First-principles data

Task: estimate the r2SCAN meta-GGA result for Mo3Ru4Al (Cmmm, orthorhombic).
Answer: ΔHf -0.19 eV atom⁻¹

Task: estimate the r2SCAN meta-GGA result for α-PbO2-type germanium(IV) oxide (biaxial ε∥ = -0.75%, (001) plane).
Answer: computed band-gap energy 2.92 eV
Measurements on unstrained GeO2 (rutile, P42/mnm) find a band gap of 4.68 eV (10 K, optical absorption).

Q: What does r2SCAN meta-GGA give for CoNi2 (I4/mmm) (-1% biaxial strain in the (001) plane)?
A: The magnetization M is 1.07 μB per atom.

Task: estimate the PET-OMat-S (machine-learned potential) result for CaPdNiP2 (I-4m2, tetragonal).
Answer: polycrystalline shear modulus in the Voigt-Reuss-Hill approximation 49.39 GPa, isotropic Young's modulus in the Voigt–Reuss–Hill (VRH) scheme 129.3 GPa, c11 178.9 GPa, c12 61.01 GPa, c13 84.85 GPa and c33 200.7 GPa

Q: What does GGA-PBEsol give for Ta5Ru3 (Cmmm, orthorhombic)?
A: The θD from elastic constants is 336.9 K.

Task: estimate the GGA-PBEsol result for In3AlGaSb5 (Cm, monoclinic).
Answer: polycrystalline longitudinal elastic wave velocity vl 3.788 km s⁻¹, speed of sound (shear waves, polycrystal) 2.096 km s⁻¹ and θD from elastic constants 218.6 K

Q: What does HSE06 hybrid DFT give for LaCd3Al2 (P6/mmm, hexagonal) (remark: without LO-TO splitting)?
A: The highest phonon wavenumber at q = 0 (without LO–TO splitting) is 284 cm-1.

Task: estimate the WC result for Li2YO6I (R-3, rhombohedral) (remark: doubtful: it includes the strain energy of another functional's geometry).
Answer: ΔHf -1.76 eV atom⁻¹

Task: estimate the HSE06 hybrid DFT result for Ga7As4Sb3 (R3m, rhombohedral).
Answer: ΔHf -0.34 eV atom⁻¹

Task: estimate the HSE06 hybrid DFT result for SrAuAl3 (I4mm, tetragonal).
Answer: computed band-gap energy 0.00 eV

Q: What does WC give for Cs2ScCl5 (P4/mmm) (remark: doubtful)?
A: The hole effective mass mh* harmonically averaged over directions is 1.681 mₑ.

Task: estimate the HSE06 hybrid DFT result for Ir2MgAl (P4/mmm, tetragonal).
Answer: bulk modulus B0 199 GPa

Task: estimate the rev-vdW-DF2 result for platinum(IV) selenide (PtSe2) (R-3m, rhombohedral) (under 2 GPa pressure).
Answer: DOS near EF (about ±0.2 eV) 0.108 states/eV per atom

Q: What does r²SCAN+D3(BJ) give for indium(II) sulfide (InS) (R-3m, rhombohedral)?
A: The lattice constant a is 3.876 Å, the lattice parameter c is 24.43 Å, the density ρ is 4.603 g/cc, the mean distance to the closest neighbouring atom is 2.522 Å, the shortest In nearest-neighbour distance is 2.522 Å and the maximum first-shell In–neighbour separation r_max is 2.790 Å.
Experimentally, InS (Pnnm) has a density of 5.18 g/cm³.

Task: estimate the r²SCAN+rVV10+SOC result for Rh3AsP (I212121) (+1.6% biaxial strain in the (100) plane).
Answer: DOS near EF (about ±0.2 eV) 0.473 states/eV per atom, E_strain 7.454 meV/atom and mean in-plane normal stress in the tension-positive convention 5.069 GPa

Task: estimate the HSEsol result for Co4Ni2AlIn5 (I4/mmm, tetragonal).
Answer: DOS near EF (about ±0.4 eV) 0.250 states/eV per atom

Task: estimate the evGW0@r²SCAN result for MgGa4As4Se (R3m, rhombohedral).
Answer: computed band-gap energy 1.46 eV

Q: What does r2SCAN meta-GGA give for Al3B2NP4 (R3m)?
A: The density ρ is 2.709 g/cc, the mean distance to the closest neighbouring atom is 2.013 Å, the lattice constant a is 3.433 Å, the lattice parameter c is 43.33 Å and the average Al-site bond length (first coordination sphere) is 2.142 Å.

Task: estimate the r2SCAN meta-GGA result for BeZn2SeTe2 (P6_3mc, hexagonal).
Answer: average electron effective mass 0.16 mₑ

Task: estimate the r2SCAN meta-GGA result for La2SnN (R-3m, rhombohedral) (constrained to the Y2SnN lattice).
Answer: mean distance to the closest neighbouring atom 2.652 Å and mean distance d_avg of the 3 nearest atoms from the La site 2.483 Å

Task: estimate the PET-OMat-S (machine-learned potential) result for Ag2AsS3 (Imm2, orthorhombic) (biaxial ε∥ = -4.5%, (100) plane).
Answer: E_strain 18.46 meV/atom and mean in-plane normal stress in the tension-positive convention -2.769 GPa

Task: estimate the GGA-PBEsol result for Sr4NiPtCu2P4 (Imm2, orthorhombic) (+2% biaxial strain parallel to (001), zero out-of-plane strain).
Answer: softest optical mode frequency at q = 0 (negative if unstable) 71.79 cm-1

Task: estimate the PET-MAD-S 1.6 (machine-learned potential) result for NbV2RuN4 (P3m1, trigonal).
Answer: volume per atom 9.4 Å³/atom

Q: What does vdW-DF-C09 give for ScGaAl2N4 (Cm, monoclinic)?
A: The computed minimum direct energy gap is 3.296 eV.

Task: estimate the r2SCAN meta-GGA result for GaSb2BP4 (Pm, monoclinic).
Answer: density ρ 4.153 g/cc, mean distance to the closest neighbouring atom 2.214 Å, lattice constant a 5.106 Å, lattice parameter b 3.637 Å, lattice parameter c 9.740 Å and conventional unit cell angle β 98.06 deg

Task: estimate the DFT-LDA result for TiRu3B (Pm-3m, cubic).
Answer: volume per atom 12.6 Å³/atom

Task: estimate the HSE06 hybrid DFT result for chalcopyrite magnesium silicon nitride (+3% biaxial strain parallel to (001), zero out-of-plane strain).
Answer: computed minimum direct energy gap 4.926 eV
Experimentally, MgSiN2 (Pna21) has a smallest direct gap of 6.35 eV (film, optical transmittance).

Q: What does HSE06 hybrid DFT give for yttrium vanadate (YVO4) (Cmcm, orthorhombic)?
A: The computed band-gap energy is 4.83 eV.
Experimentally, YVO4 (I41/amd) has an optical gap of 4.0 eV (approximate absorption edge).

Q: What does GGA-PBEsol give for zirconium(IV) oxide (ZrO2) (Pnma, orthorhombic)?
A: The softest optical mode frequency at q = 0 (negative if unstable) is 61.56 cm-1, the average lattice thermal conductivity at 300 K is 13.56 W/(m·K) and the average κL at 300 K (isotopically pure) is 13.73 W/(m·K).
In experiments on ZrO2 (phase not stated), the thermal conductivity is 0.0195 W/(cm K) (ceramic, 298 K).

Q: What does r²SCAN+rVV10 give for MnNb2O6 (C2/m)?
A: The volume per atom is 12.5 Å³/atom.
Measurements on MnNb2O6 (Pbcn) find a volume of 11.73 Å³/atom (diffraction).

Q: What does MACE-MPA-0 (machine-learned potential) give for MoAl4 (R-3m) (remark: without LO-TO splitting)?
A: The highest phonon wavenumber at q = 0 (without LO–TO splitting) is 264 cm-1.

Q: What does DFT-LDA give for ZrPt2S5Se (P3m1, trigonal)?
A: The volume per atom is 18.8 Å³/atom.